GGA-PBEsol gives a (10-10) surface slab of intermetallic V2W (slab thickness ca. 11 Å, Miller indices {211} referred to the underlying cubic lattice) a lattice constant a of 2.668 Å, a lattice constant b of 4.243 Å, a mean distance to the nearest neighbour of 2.484 Å and a height between the outermost atoms of 9.440 Å.
r²SCAN predicts that Cd substituting for Ga (10-fold site) in ScPdGa4 (space group P21/m) (1 in 16) has a lattice constant a of 4.139 Å, a lattice constant b of 6.629 Å, a lattice constant c of 7.808 Å, a mean distance from the doped site to its 10 nearest neighbours of 2.915 Å and a change in volume per atom of 1.175 %.
HSE predicts that zinc at the magnesium position (ZnMg) (4-fold site) in Mg2SiO4 (space group Cmc2_1) (sublattice concentration 1/12) has a lattice constant a of 2.759 Å, a lattice constant b of 9.386 Å, a lattice constant c of 9.377 Å and a change in volume per atom of 0.347 %.
r²SCAN predicts that N substituting for Se (site 1 of 2) in Y4AsSe3 (space group I4/mmm) (1 in 12) has a lattice constant a of 5.732 Å, a lattice constant c of 11.46 Å, a mean distance from the doped site to its 6 nearest neighbours of 2.555 Å and a change in volume per atom of -2.315 %.
r²SCAN predicts that antimony at the silicon position (SbSi) in ordered FeGe0.5Si0.5 (space group P4/mmm) (sublattice concentration 1/8) has a lattice constant a of 2.821 Å, a lattice constant c of 5.666 Å, a mean distance from the doped site to its 8 nearest neighbours of 2.485 Å and a change in volume per atom of 3.432 %.
r²SCAN predicts that NiTl2PbO6 (nickel thallium lead oxide) (space group C2) has a lattice constant a of 10.56 Å, a lattice constant b of 5.464 Å and a lattice constant c of 5.139 Å.
r²SCAN gives La2Y2Sn2O (lanthanum yttrium tin oxide) (space group I4/mmm) a lattice constant a of 4.689 Å and a lattice constant c of 17.18 Å.
HSE gives AgCuInGaSe2Te2 (space group C2) a lattice constant a of 8.556 Å, a lattice constant b of 12.07 Å, a lattice constant c of 6.047 Å, a density of 5.716 g/cm³, a mean distance to the nearest neighbour of 2.553 Å and a mean distance from In to its 4 nearest neighbours of 2.704 Å.
HSE gives BaMgS2 (barium magnesium sulfide) (space group Pnma) a lattice constant a of 7.254 Å, a lattice constant b of 4.128 Å, a lattice constant c of 14.04 Å, a density of 3.566 g/cm³, a mean distance to the nearest neighbour of 2.626 Å and a shortest distance between two atoms of 2.420 Å.
r²SCAN predicts that a 2D slab of GaSe (gallium selenide) has a lattice constant a of 3.769 Å and a height between the outermost atoms of 4.753 Å.
r²SCAN gives HfNi4Si2 (hafnium nickel silicide) (space group P4_2/mnm) a lattice constant a of 6.889 Å and a lattice constant c of 3.637 Å.
r²SCAN gives Sb substituting for Se in Cu3AsSe4 (space group P-43m) (1 in 16) a lattice constant a of 5.580 Å, a mean distance from the doped site to its 4 nearest neighbours of 2.560 Å and a change in volume per atom of 1.216 %.
r²SCAN predicts that intermetallic LaYCo2 (space group C2) has a lattice constant a of 4.129 Å, a lattice constant b of 10.59 Å and a lattice constant c of 3.903 Å.
rVV10 gives SnB2O3F2 (space group P31m) a lattice constant a of 4.547 Å, a lattice constant c of 4.741 Å, a density of 4.426 g/cm³, a mean distance to the nearest neighbour of 1.574 Å and a mean spacing of the layers of 4.741 Å. In experiments on it, a = 4.507 Å (single crystal, single-crystal X-ray diffraction).
r²SCAN predicts that Zr substituting for Y (6-fold site) in YCo3Ga2 (space group P6/mmm) (1 in 6) has a lattice constant a of 8.720 Å, a lattice constant c of 4.021 Å, a mean distance from the doped site to its 6 nearest neighbours of 2.695 Å and a change in volume per atom of -0.826 %.
r²SCAN predicts that aluminum at the silicon position (AlSi) (site 4 of 5) in Sn5Ge2Si5 (space group Pm) (Al doping level: 10%) has a lattice constant a of 7.292 Å, a lattice constant b of 4.184 Å, a lattice constant c of 10.47 Å, a mean distance from the doped site to its 4 nearest neighbours of 2.565 Å and a change in volume per atom of 0.608 %.
GGA-PBEsol gives a (110) surface slab of intermetallic Ir4Zn5 (slab thickness ca. 11 Å, Miller indices {100} referred to the underlying cubic lattice) a lattice constant a of 3.873 Å, a lattice constant b of 11.24 Å, a mean distance to the nearest neighbour of 2.576 Å and a height between the outermost atoms of 9.946 Å.
r²SCAN predicts that indium at the tungsten position (InW) in WO3 (tungsten oxide) (space group P-42_1m) (sublattice concentration 1/8) has a lattice constant a of 7.689 Å, a lattice constant c of 3.888 Å, a mean distance from the doped site to its 6 nearest neighbours of 2.088 Å and a change in volume per atom of 3.012 %.
GGA-PBEsol predicts that YFePdSi2 (space group I-4m2) has a lattice constant a of 3.949 Å, a lattice constant c of 9.899 Å, a density of 6.612 g/cm³, a mean distance to the nearest neighbour of 2.485 Å and a shortest distance between two atoms of 2.345 Å.
GGA-PBEsol gives ordered InGaS1.5Se1.5 (space group R3) a lattice constant a of 6.526 Å and a lattice constant c of 17.52 Å.
r²SCAN predicts that intermetallic Ti12ZnGa3 (space group P4/mmm) has a lattice constant a of 4.006 Å and a lattice constant c of 16.01 Å.
r²SCAN gives Hg3SSeTe (space group Imm2) a lattice constant a of 4.429 Å, a lattice constant b of 4.430 Å and a lattice constant c of 18.48 Å.
GGA-PBEsol predicts that NaLi2AgI4 (sodium lithium silver iodide) (space group I-42m) has a lattice constant a of 6.600 Å, a lattice constant c of 12.93 Å, a density of 3.846 g/cm³, a mean distance to the nearest neighbour of 2.805 Å and a shortest distance between two atoms of 2.767 Å.
HSE predicts that a 2D slab of SiTe2 has a lattice constant a of 6.804 Å, a lattice constant b of 9.028 Å and a height between the outermost atoms of 3.704 Å.